DFT results

When La5PSe4 [#139] is calculated with r2SCAN+rVV10, the incompressibility is 76 GPa.

When CaLaNiFeO6 [Pc] is calculated with r2SCAN, the incompressibility is 176 GPa.

We ran r2SCAN+rVV10 on BaHCl3 [#11] and found that its incompressibility is 10 GPa.

When RePt2 [#71] is calculated with r2SCAN, the incompressibility is 332 GPa.

When Ca4LaTe5 [R-3m] is calculated with r2SCAN+rVV10, the incompressibility is 45 GPa.

When α-ZnP2O6 [C2/c] is calculated with r2SCAN, the incompressibility is 87 GPa.

When α-Bi2Se3 is calculated with r2SCAN+D4, the incompressibility is 31 GPa. In the lab, it shows a bulk modulus of 53 GPa (rhombohedral tetradymite, 300 K, high-pressure powder XRD).

When CaDyZn17 [#160] is calculated with r2SCAN, the incompressibility is 88 GPa.

We ran r2SCAN+U on Cs4Fe2O5 [#15] and found that its incompressibility is 35 GPa.

When Ca2Mn3O8 [#12] is calculated with r2SCAN, the incompressibility is 147 GPa. When it is measured, the bulk modulus is 130 GPa (monoclinic layered, 120 K, high-pressure neutron powder diffraction).

We ran r2SCAN on Pr9In3N2 [P-3m1] and found that its incompressibility is 58 GPa.

When Hf3Se4 [P63/m] is calculated with r2SCAN+rVV10, the incompressibility is 71 GPa.

When YVO4 [#141] is calculated with r2SCAN+U, the incompressibility is 139 GPa. In the lab, YVO4 (I41/amd) shows a bulk modulus of 138 GPa.

We ran r2SCAN on CsTaWO6 [#46] and found that its incompressibility is 111 GPa.

When Ca3Hg [#62] is calculated with r2SCAN+rVV10, the incompressibility is 26 GPa.

When sillimanite (Al2SiO5) [Pnma] is calculated with r2SCAN, the incompressibility is 174 GPa. In experiments on Al2SiO5 (Pnma), the bulk modulus is 170.8 GPa (sillimanite, 298 K, adiabatic, Voigt-Reuss-Hill average).

When Y2Ni2In [#65] is calculated with PBEsol, the incompressibility is 87 GPa.

We ran r2SCAN+rVV10 on BaAs2P [C2] and found that its incompressibility is 44 GPa.

When SnWO4 [#52] is calculated with r2SCAN, the incompressibility is 82 GPa. Measurements on SnWO4 (Pnna) find a bulk modulus of 73.6 GPa (synchrotron powder XRD in a diamond-anvil cell).

When Hf3SnC [#63] is calculated with PBEsol, the incompressibility is 146 GPa.

When Os2Al3 [I4/mmm] is calculated with r2SCAN, the incompressibility is 220 GPa.

We ran r2SCAN+rVV10 on PdTeI [P42/mmc] and found that its incompressibility is 32 GPa.

When Mg4Hg11CrS16 [I-42m] is calculated with r2SCAN+rVV10, the incompressibility is 59 GPa.

When Sr3Cu11 [#71] is calculated with r2SCAN+rVV10, the incompressibility is 66 GPa.

We ran r2SCAN on anhydrite (CaSO4) [Cmcm] and found that its incompressibility is 69 GPa. Experimentally, CaSO4 (Cmcm) has a bulk modulus of 54.9 GPa (anhydrite, 298 K, adiabatic, Voigt-Reuss-Hill average).

When Cd4TeSeS2 [I-4] is calculated with r2SCAN+rVV10, the incompressibility is 55 GPa.

When Cs2GeCl6 [#225] is calculated with r2SCAN, the incompressibility is 12 GPa.

When wurtzite-derived ZnSiN2 is calculated with r2SCAN, the incompressibility is 214 GPa.

We ran r2SCAN+rVV10 on Ba4PtO6 [R-3c] and found that its incompressibility is 92 GPa.

When Ti5Te4 [#87] (no spin) is calculated with r2SCAN+rVV10, the incompressibility is 75 GPa.

When Cr5N6 [P63/mcm] is calculated with r2SCAN, the incompressibility is 254 GPa.

We ran r2SCAN on ordered Mg0.75Cd0.25O [#31] and found that its incompressibility is 120 GPa.